Compound & Space group & System & Method & Calculated minimum direct energy gap [eV] & experimental value \\
\hline
lead sulphide & Fm-3m & on the lattice of PbSe & PBE & 0.778 & unstrained PbS (rocksalt, Fm-3m): smallest direct gap = 0.41 eV (300 K, direct) \\
ordered In0.4Ga0.6Sb & Imm2 & -3.6% uniaxial strain along [100] & LAK & 0.165 & unstrained In0.4Ga0.6Sb (alloy, F-43m): band gap = 0.4 eV (polycrystal, 300 K, electrical and optical) \\
Zn3S2Se & P3m1 & at 1.5 GPa & PBEsol & 1.571 & - \\
ordered Sn0.5Si0.5O2 & Pc & +3% biaxial strain in the (001) plane & PBEsol & 3.260 & - \\
BAlNP & R3m & +2% biaxial strain in the (0001) plane & GW (G0W0 from PBE) & 2.691 & - \\
Ce2ZrO6 & P-3m1 & +1.6% biaxial strain in the (0001) plane, other dimensions held & PBE & 1.647 & - \\
B-Nb2O5 & C2/c & -1.6% uniaxial strain along [010] & HSE06+D3(BJ) & 4.193 & unstrained Nb2O5 (orthorhombic, Pbam): band gap = 3.5 eV \\
LiCoOSe & R3m & - & HSEsol & 3.249 & - \\
cubic lithium metaniobate & - & - & HSE06 & 3.857 & LiNbO3 (R3c): smallest direct gap = 4.0 eV (single crystal, 298 K, direct transition) \\
TiSn2SSe5 & P3m1 & - & HSE03 & 0.792 & - \\
tungsten(IV) sulfide & - & 2D sheet & SCAN & 1.872 & - \\
GaAl2N3 & P3m1 & P3m1 order with 17% unlike pairs & GW (G0W0 from PBEsol) & 4.367 & GaAl2N3 (alloy, P63mc): band gap = 4.87 eV (film, optical transmittance and reflectance) \\
ordered Mg0.25Zn0.75O & Pmm2 & -2% biaxial strain in the (001) plane & LAK & 1.909 & Mg0.25Zn0.75O (alloy, P63mc): band gap = 3.83 eV (film, optical absorption) \\
GeSi2O6 & C2 & +4.5% shear strain between [010] and [100] & PBEsol & 4.768 & - \\
Li2BiNbO6 & R3 & - & GW (G0W0 from PBEsol) & 2.550 & - \\
potassium iodate & P1 & - & HSE06@PBE & 4.008 & optical gap = 4.02 eV (single crystal, 298 K, optical absorption edge) \\
In2GaSb3S9 & - & 2D sheet & HSE06@PBE & 1.914 & - \\
PbHfO2F2 & R3m & - & HSE06@PBE & 4.867 & - \\
Ge2COS & Cc & +1.5% biaxial strain in the (001) plane, other dimensions held & PBE & 1.514 & - \\
3R-molybdenum(IV) sulfide & - & +1.5% shear strain between [0001] and [11-20] & PBE+D3(BJ) & 1.762 & - \\
rutile titanium(IV) oxide & P4_2/mnm & - & GFN1-xTB (tight binding) & 1.492 & smallest direct gap = 3.2 eV (rutile) \\
B5AlN6 & R3 & -1% uniaxial strain along [0001] & PBEsol & 5.583 & - \\
thortveitite-type indium pyrosilicate & - & +1.5% biaxial strain in the (100) plane & PBE & 2.529 & - \\
Rb5PI2 & P4/mmm & - & PBE0@PBE & 1.984 & - \\